Simulation summary

| crystal | space group | case | method | remark | result | experiment |
|---|---|---|---|---|---|---|
| L-cysteine form I (C$_{3}$H$_{7}$NO$_{2}$S) | - | - | MACE-MPA-0+D3(BJ) (machine-learned potential) | - | E$_{f}$ -0.6 eV per atom | formation enthalpy = -534.1 kJ/mol (quoted from NIST WebBook) |
| lanthanum platinum germanide (LaPtGe$_{2}$) | Cmcm | - | r²SCAN | - | density of electronic states g(E) within roughly 0.2 eV on either side of the Fermi level 0.331 states/eV per atom | - |
| V$_{2}$PtPdGa$_{2}$ intermetallic | P$\bar{6}$m2 | - | PBEsol+DMFT | not the ground state | maximum long-time d-shell magnetic moment in the paramagnetic phase 1.021 μB; maximum instantaneous local moment of a d shell 2.165 μB; quasiparticle mass enhancement 1.833 | - |
| NbPt3 | I4/mmm | +1.2% biaxial strain in the (001) plane | r²SCAN | - | volume per atom 16 A^3/atom | unstrained NbPt3 (P21/m): volume = 15.35 Å³/atom (diffraction) |
| BeZn$_{2}$SSe$_{2}$ | Imm2 | - | r²SCAN | - | E$_{f}$ -0.9 eV per atom | - |
| Ta$_{4}$Au intermetallic | Fmmm | - | r²SCAN | - | volume per atom 18 A^3/atom | - |
| C$_{6}$H$_{4}$ClAs$_{3}$ | P$\bar{1}$ | - | HSE06+D3(BJ) | - | theoretical energy gap 1.4 eV | - |
| Mg2SnBeSe4 | C2/m | - | GGA-PBEsol | - | volume per atom 20 A^3/atom | - |
| Ce$_{2}$GeCl$_{2}$ | P$\bar{3}$m1 | - | rev-vdW-DF2 | - | volume per atom 28 A^3/atom | - |
| CoPt2Cu3 | Pmmm | - | PET-OMat-S (machine-learned potential) | - | VRH shear modulus G 69.85 GPa; modulus of elasticity (Hill average) 185.1 GPa; isotropic Poisson ratio (VRH) 0.325; polycrystalline longitudinal sound velocity 4.458 km s⁻¹; transverse sound velocity v$_{t}$ of the polycrystalline aggregate 2.271 km s⁻¹; elastic-constant Debye temperature T$_{D}$ 321.6 K | - |
| Ru$_{6}$Al$_{4}$SiGe | C2/m | uniaxial [100] strain of +0.5% | WC | - | theoretical energy gap 0.0 eV | - |
| neodymium gallium antimonide (NdGa$_{2}$Sb) | P4/mmm | - | SevenNet-l3i5 (machine-learned potential) | - | E$_{f}$ -0.5 eV per atom | - |
| Zr$_{4}$PtIn$_{3}$ intermetallic | P4/mmm | - | optPBE-vdW | - | theoretical energy gap 0.0 eV | - |
| MnAs (manganese arsenide) | Pnma | - | LDA | - | net magnetization 0.8 μB per atom | MnAs (NiAs type, P63/mmc): saturation moment per atom = 1.7 μB |
| Cs$_{2}$HI | P4/mbm | - | PET-OMAD-S+D3(BJ) (machine-learned potential) | - | lowest optical phonon frequency at Γ (imaginary shown as negative) -45.75 cm-1 | - |
| rubidium sodium silver oxide (RbNa$_{2}$AgO$_{2}$) | I4/mmm | - | r²SCAN | - | theoretical E$_{g}$ (direct) 2.674 eV | - |
| SrCuSeF | P4/nmm | (001) biaxial strain, ε = -1.5% | r²SCAN | - | unit cell dimension a 3.993 Å; cell length c 9.004 Å; density 5.763 g/cm³; mean nearest-neighbour distance 2.488 Å; min. Cu–1NN distance 2.507 Å; maximum first-shell Cu–neighbour separation r$_{max}$ 2.507 Å | unstrained SrCuSeF (P4/nmm): a = 4.063, c = 8.842 Å (diffraction) |
| NaLi2AcP2 | P-3m1 | +1.6% uniaxial strain along [0001] | SCAN | - | volume per atom 20 A^3/atom | - |
| hafnium indium gallium carbide (Hf$_{4}$InGaC$_{2}$) | R$\bar{3}$m | - | r2SCAN+SOC | doubtful: it includes the strain energy of another functional's geometry | E$_{f}$ -0.8 eV per atom | - |
| Cr3Au5 | Cmmm | -3% biaxial strain in the (001) plane | r²SCAN | not the ground state | density of electronic states g(E) within roughly 0.2 eV on either side of the Fermi level 0.472 states/eV per atom; spin polarization near E$_{F}$ 25.69 %; maximum local spin moment 3.881 μB | - |
| Zn$_{2}$Hg$_{2}$SSe$_{3}$ | P3m1 | (0001) biaxial strain, ε = +0.8% | B3PW91 | - | theoretical energy gap 1.1 eV | - |
| Li$_{2}$RhO$_{3}$ (lithium rhodate(IV)) | Immm | - | GGA-PBEsol | - | volume per atom 9 A^3/atom | - |
| lithium nickel carbide (LiNi$_{3}$C) | Pm$\bar{3}$m | - | LDA | - | density of electronic states g(E) within roughly 0.2 eV on either side of the Fermi level 1.035 states/eV per atom; maximum local spin moment 0.003 μB | - |
| tungsten cobalt germanide (WCoGe) | Pnma | - | r²SCAN | - | volume per atom 13 A^3/atom | - |